Computed values

## B₂Al₄AsSb₅ [P3m1, no. 156], +4.5% shear strain between [0001] and [1-100]
r2SCAN results
remark: without LO-TO splitting
ω_max(Γ): 545 cm^-1

## MgInAlO₄ (magnesium indium aluminum oxide) [R3m, no. 160]
PET-MAD-S 1.6+D3(BJ) (machine-learned potential) results
remark: without LO-TO splitting
ω_max(Γ): 720 cm^-1

## intermetallic Ti₄IrCu [P4/mmm, no. 123]
HSE06 results
remark: without LO-TO splitting
ω_max(Γ): 362 cm^-1

## Na₅CuO₄ (sodium copper oxide) [C2/m, no. 12]
PBEsol results
remark: without LO-TO splitting
ω_max(Γ): 517 cm^-1

## Na2Li2CaP2 [R-3m]
r²SCAN+D3(BJ)-ATM results
remark: without LO-TO splitting
ω_max(Γ): 420 cm^-1

## Cs₂TlCl₃ (cesium thallium chloride) [Immm, no. 71], +1.5% biaxial strain in the (001) plane, other dimensions held
PBEsol results
remark: without LO-TO splitting
ω_max(Γ): 124 cm^-1

## Rb₂NaCaF₆ (rubidium sodium calcium fluoride) [Fm3̄m, no. 225], at 3 GPa
HSE06 results
remark: without LO-TO splitting
ω_max(Γ): 434 cm^-1

## NaAuCdSiS₂Se₂ [P1, no. 1]
PET-MAD-S 1.6 (machine-learned potential) results
remark: without LO-TO splitting
ω_max(Γ): 536 cm^-1

## Cd4HgS4Te [Imm2], -1% biaxial strain in the (001) plane
PET-OMat-S (machine-learned potential) results
remark: without LO-TO splitting
ω_max(Γ): 264 cm^-1

## TeO3 [Pnna]
PBEsol results
remark: without LO-TO splitting
ω_max(Γ): 788 cm^-1

## La3In2Ga [P-3m1], -0.75% uniaxial strain along [11-20]
PBEsol results
remark: without LO-TO splitting
ω_max(Γ): 145 cm^-1

## SrPtO₃ (strontium platinum oxide) [Cmcm, no. 63]
PBEsol results
remark: without LO-TO splitting
ω_max(Γ): 622 cm^-1

## Ti6Ga2O [Fm-3m]
PET-OMAD-S (machine-learned potential) results
remark: without LO-TO splitting
ω_max(Γ): 547 cm^-1

## intermetallic Zr₃Zn₂In [P4/mmm, no. 123]
r2SCAN results
remark: without LO-TO splitting
ω_max(Γ): 195 cm^-1

## intermetallic CuIn₂ [R3̄m, no. 166]
PET-MAD-S 1.6 (machine-learned potential) results
remark: without LO-TO splitting
ω_max(Γ): 175 cm^-1

## intermetallic TiNbAl₂ [P4/mmm, no. 123]
PBEsol results
remark: without LO-TO splitting
ω_max(Γ): 327 cm^-1

## Hf₂ZnN (hafnium zinc nitride) [R3̄m, no. 166]
HSE06 results
remark: without LO-TO splitting
ω_max(Γ): 543 cm^-1

## MoZnInF6 [P312]
PET-OMat-S (machine-learned potential) results
remark: without LO-TO splitting
ω_max(Γ): 464 cm^-1

## intermetallic Ti₄Co₇Ni [P2/m, no. 10]
PBEsol results
remark: without LO-TO splitting
ω_max(Γ): 398 cm^-1

## PdAgO₂ (palladium silver oxide) [Pmmm, no. 47], -2% biaxial strain in the (001) plane
PBEsol results
remark: without LO-TO splitting
ω_max(Γ): 546 cm^-1

## Al₅N₄P [I4̄m2, no. 119]
HSE06 results
remark: without LO-TO splitting
ω_max(Γ): 783 cm^-1

## β1-Cu3Al [Fm-3m]
AM05 results
remark: without LO-TO splitting
ω_max(Γ): 301 cm^-1

## zircon-type LuVO4 [I41/amd], -1.2% uniaxial strain along [001]
r2SCAN results
remark: without LO-TO splitting
ω_max(Γ): 927 cm^-1
observed: unstrained LuVO4 (I41/amd): highest zone-centre phonon = 899 cm⁻¹ (Raman)

## ilmenite-type SnTiO₃
r2SCAN results
remark: without LO-TO splitting
ω_max(Γ): 705 cm^-1
observed: highest zone-centre phonon = 706 cm⁻¹ (powder, 300 K, Raman)